MgAl<sub>2</sub>SnO<sub>6</sub> (#146) was studied in HSE06+BSE, where its n<sub>BSE</sub>(589 nm) equals 1.928.

Within vdW-DF2, C54 RuAl<sub>2</sub> is found to have a polycrystalline shear modulus in the Voigt-Reuss-Hill approximation of 89.88 GPa, a Young's modulus E in the Hill approximation of 223.9 GPa, a ν<sub>VRH</sub> of 0.246, a polycrystalline P-wave velocity of 6.748 km/s, a polycrystalline shear wave velocity of 3.918 km/s and an elastic Debye temperature θ<sub>D</sub> of 528.9 K. Experimentally, it has a Debye temperature of 520 K (orthorhombic TiSi2 type, ceramic, from elastic constants, ultrasonic pulse echo).

Within PET-OMAD-S (machine-learned potential), InGa3P3Sb (P3m1) is found to have a second-order elastic constant C<sub>44</sub> of 26.43 GPa, a ν<sub>VRH</sub> of 0.288, a Vickers hardness (empirical model) of 4.861 GPa, a polycrystalline P-wave velocity of 4.757 km/s, a polycrystalline shear wave velocity of 2.595 km/s and an elastic Debye temperature θ<sub>D</sub> of 301.3 K.

CaAt2 (P-3m1) (+3% biaxial strain in the (0001) plane) was studied in rev-vdW-DF2, where its atomic volume equals 44.6 Å3/atom.

Within vdW-DF3-opt1, Te (P21) is found to have a calculated E<sub>gap</sub> of 0.16 eV. Experiment gives Te (helical chains) a band gap of 0.33 eV.

FeMoS<sub>4</sub>Cl (#129) was studied in HSE, where its maximum site-projected spin moment equals 3.189 μ_B.

Within PET-MAD-S 1.6 (machine-learned potential), Ti3MoC4 (R-3m) is found to have a bulk modulus B of 251 GPa.

Ta<sub>7</sub>Cu<sub>6</sub> (#166) (+1.5% biaxial strain in the (0001) plane) was studied in r²SCAN, where its DOS near E<sub>F</sub> (about ±0.4 eV) equals 0.729 states/eV per atom, its ΔE vs. the undeformed cell equals 7.116 meV/atom and its ⟨σ<sub>∥</sub>⟩ (tension positive) equals 5.256 GPa.

Within GW (G0W0@HSE06), Ag<sub>4</sub>C<sub>4</sub>N<sub>4</sub>Te<sub>3</sub>S (#6) (+4.5% biaxial strain in the (001) plane) is found to have a calculated minimum direct band gap of 3.309 eV and a median optical excitation energy of 7.165 eV.

Within GGA-PBEsol, SmTlTe2 (R-3m) is found to have an enthalpy of formation of -0.94 eV atom⁻¹.

Within N12, PbSn<sub>2</sub>ZnSe<sub>4</sub> (#10) (remark: doubtful: it includes the strain energy of another functional's geometry) is found to have an enthalpy of formation of -0.33 eV atom⁻¹.

MoMnGaC (#164) was studied in HISS, where its magnetization M equals 0.83 Bohr magnetons per atom.

HfV5 (Cmmm) was studied in GGA-PBEsol, where its lowest zone-centre optic mode frequency (negative when imaginary) equals 47.99 1/cm.

C<sub>24</sub>H<sub>12</sub>B<sub>2</sub>N<sub>4</sub>S<sub>4</sub> (#2) was studied in HSE06+D3(BJ) (remark: without LO-TO splitting), where its ω<sub>max</sub>(Γ) equals 3239 1/cm.

Zn8S6TeSe (Pm) was studied in N12-SX, where its calculated E<sub>gap</sub> equals 1.87 eV.

Sr2HfSnO6 (Fm-3m) (at 10 GPa) was studied in GGA-PBEsol (remark: doubtful), where its directional harmonic mean hole mass ⟨1/m<sub>h</sub>*⟩⁻¹ equals 1.135 m0.